{"compound": "Ta4AuSiC2", "space_group": "P-6m2", "method": "HSE", "calculated energy gap [eV]": 0.00}
{"compound": "WNb5", "space_group": "C2/m", "method": "GGA-PBEsol", "calculated energy gap [eV]": 0.00}
{"compound": "AlCdMnAgO4", "space_group": "I-4", "method": "HSE", "remark": "doubtful", "calculated energy gap [eV]": 1.24}
{"compound": "PbMgSi2Sb4", "space_group": "I-4", "system": "fixed MgCdSi2Sb4 cell", "method": "HSE12s", "calculated energy gap [eV]": 0.00}
{"compound": "Cd3PbSeS3", "space_group": "Cm", "method": "DSH", "calculated energy gap [eV]": 2.64}
{"compound": "PdAuCuIn", "space_group": "Pmmm", "method": "r²SCAN", "calculated energy gap [eV]": 0.00}
{"compound": "AlAg3Sr2", "space_group": "Cm", "method": "HSE", "calculated energy gap [eV]": 0.00}
{"compound": "Ti5Pd", "space_group": "Cmmm", "system": "+1% uniaxial strain along [100]", "method": "HSE", "calculated energy gap [eV]": 0.00}
{"compound": "Sn4Fe2RuIrSr2", "space_group": "C222", "system": "fixed Sr2IrRuFe2Ge4 cell", "method": "HSEsol", "calculated energy gap [eV]": 0.00}
{"compound": "MgCa2TeO6", "space_group": "C2/m", "method": "HSE", "calculated energy gap [eV]": 5.02}
{"compound": "TiRuCoGa", "space_group": "F-43m", "system": "at 4 GPa", "method": "rSCAN", "calculated energy gap [eV]": 0.00}
{"compound": "Cd2Br3Cl3", "space_group": "C2", "system": "under 0.5 GPa pressure", "method": "GGA-PBEsol", "calculated energy gap [eV]": 2.41}
{"compound": "NbRu3", "space_group": "R-3m", "method": "HSEsol", "calculated energy gap [eV]": 0.00, "measured": "NbRu3 (phase not stated): band gap 0 eV (a metal, no gap)"}
{"compound": "alpha-PbO2-type GeO2", "system": "+3% shear deformation between [010] and [100]", "method": "TPSSh", "calculated energy gap [eV]": 3.31, "measured": "unstrained GeO2 (rutile, P42/mnm): band gap 4.68 eV"}
{"compound": "Sc3Gd3TeO12", "space_group": "R3", "method": "HSE", "calculated energy gap [eV]": 5.08}
{"compound": "Ti6Ru2Zn3Cd", "space_group": "I4mm", "method": "r2SCAN-L", "calculated energy gap [eV]": 0.00}
{"compound": "CdCa3O4", "space_group": "Pmmm", "system": "-1.5% equibiaxial strain in (001)", "method": "HSE", "calculated energy gap [eV]": 3.74}
{"compound": "Mg2NBr", "space_group": "R-3m", "method": "sX-LDA", "calculated energy gap [eV]": 2.83}
{"compound": "CdZn3Te4", "space_group": "R3m", "method": "RS-DDH", "calculated energy gap [eV]": 1.75}
{"compound": "SnCl2", "space_group": "C2/m", "method": "HSE", "calculated energy gap [eV]": 2.80, "measured": "SnCl2 (Pnma): band gap 3.9 eV (300 K, diffuse reflectance)"}
{"compound": "Ga3InP2Sb2", "space_group": "R3m", "system": "+4.5% shear deformation between [11-20] and [1-100]", "method": "SOGGA", "calculated energy gap [eV]": 0.00}
{"compound": "ZnCaGe", "space_group": "P63/mmc", "system": "fixed CaZnSi cell", "method": "HSE", "calculated energy gap [eV]": 0.00}
{"compound": "AlCa2AsO6", "space_group": "Fm-3m", "system": "fixed Sr2AlAsO6 cell", "method": "HSE", "calculated energy gap [eV]": 3.28}
{"compound": "wurtzite MgTe", "space_group": "P63mc", "method": "HSE", "calculated energy gap [eV]": 3.35, "measured": "band gap 3.49 eV (β, wurtzite, direct)"}